Simulation summary

Cr(N2H5)2(SO4)2 (P-1) by r2SCAN+rVV10 => 1D u_rms(Cr) at 0 K 0.048 Å, 1D u_rms(N) at 0 K 0.064 Å, 1D u_rms(H) at 0 K 0.133 Å, 1D u_rms(S) at 0 K 0.046 Å, 1D u_rms(O) at 0 K 0.066 Å
MoS2 (P-6m2) by DFT (r2SCAN) => n (E ⊥ c) 3.652, refractive index for light polarized along the c axis 2.018 [experimental value: MoS2 (layered, uniaxial, P63/mmc): refractive index 4.07 (at 1550 nm, in the basal plane, spectroscopic ellipsometry); MoS2 (molybdenite, P63/mmc): refractive index 4.7 (at 589.3 nm)]
FeSn(BO3)2 (P-1), at a temperature of 300 K by r2SCAN+U => intragranular κ_lat along the a axis (grain size 100 nm) 9.8 W m⁻¹ K⁻¹, intragranular κ_lat along the b axis (grain size 100 nm) 9.3 W m⁻¹ K⁻¹, phonon thermal conductivity in the c direction inside one 100 nm grain 6.4 W m⁻¹ K⁻¹
MgNb2O4 (Pbcm), holes by HSE06 with spin–orbit coupling => thermoelectric power at 300 K and a carrier density of 1e+18 cm⁻³ 444 μV/K, thermoelectric power at 300 K and a carrier density of 1e+19 cm⁻³ 251 μV/K, thermoelectric power at 300 K and a carrier density of 1e+20 cm⁻³ 93 μV/K, thermoelectric power at 300 K and a carrier density of 1e+21 cm⁻³ 24 μV/K
InS (C2/m), at 600 K by r2SCAN+rVV10 => 100 × F_cubic/F_harmonic at classical thermal displacements 26, percentage of the inverse lifetime of heat-carrying phonons due to four-phonon collisions 20, coherences' conductivity κ_C as a percentage of total lattice thermal conductivity 5
Au4Al (P213) by DFT (r2SCAN) => T_c assuming an effective Coulomb repulsion μ* of 0.10 2.0 K, T_c assuming an effective Coulomb repulsion μ* of 0.16 0.97 K
KGdTe4 (P4/nbm) by r2SCAN+rVV10 => 1D u_rms(K) at 298 K 0.155 Å, 1D u_rms(Gd) at 298 K 0.110 Å, 1D u_rms(Te) at 298 K 0.119 Å
Ba2LaInSe5 (Cmc21) by r2SCAN and r2SCAN+rVV10 => low-frequency dielectric constant 13.4
ZnInGaSeS3 (P1) by DFT (r2SCAN) => dominant Raman mode frequency 187 cm⁻¹, % of total integrated Raman intensity in the dominant peak 26, absolute Raman scattering efficiency of the strongest line 730 ×10⁻⁹ per cm per sr, total Raman scattering efficiency 2800 ×10⁻⁹ per cm per sr, ⟨ε_∞⟩ 5.73
Y2S3 (Pnma), at a temperature of 300 K by DFT (r2SCAN) => 100 × F_cubic/F_harmonic at classical thermal displacements 15, percentage of the inverse lifetime of heat-carrying phonons due to four-phonon collisions 5, coherences' conductivity κ_C as a percentage of total lattice thermal conductivity 7
Ba2SrS3 (P-3m1), at a temperature of 300 K by r2SCAN+rVV10 => 100 × F_cubic/F_harmonic at classical thermal displacements 18, percentage of the inverse lifetime of heat-carrying phonons due to four-phonon collisions 6, coherences' conductivity κ_C as a percentage of total lattice thermal conductivity 2
proustite (Ag3AsS3), conduction electrons by HSE06 with spin–orbit coupling => maximum PF/τ at 300 K with a Seebeck coefficient of at least 100 μV/K in magnitude 14 ×10¹⁰ W/(m K² s)
PtSnS4 (C2/m), holes by HSE06 with spin–orbit coupling => maximum PF/τ at 300 K 8.0 ×10¹⁰ W/(m K² s), maximum PF/τ at 600 K 21 ×10¹⁰ W/(m K² s), maximum PF/τ at 900 K 33 ×10¹⁰ W/(m K² s)
BaSi7P10 (P1) by DFT (r2SCAN) (remark: signs depend on the cell's orientation) => Pockels coefficient r41 0.80 pm/V, Pockels coefficient r22 0.80 pm/V, Pockels coefficient r12 0.54 pm/V, Pockels coefficient r53 -0.52 pm/V, Pockels coefficient r31 -0.08 pm/V, Pockels coefficient r61 0.06 pm/V
BiRhS (P213), conduction electrons by HSE06 with spin–orbit coupling => maximum PF/τ at 300 K 21 ×10¹⁰ W/(m K² s), maximum PF/τ at 600 K 55 ×10¹⁰ W/(m K² s), maximum PF/τ at 900 K 83 ×10¹⁰ W/(m K² s)
Lu15YO24 (C2) by DFT (r2SCAN) => ω_LO,max 617 cm⁻¹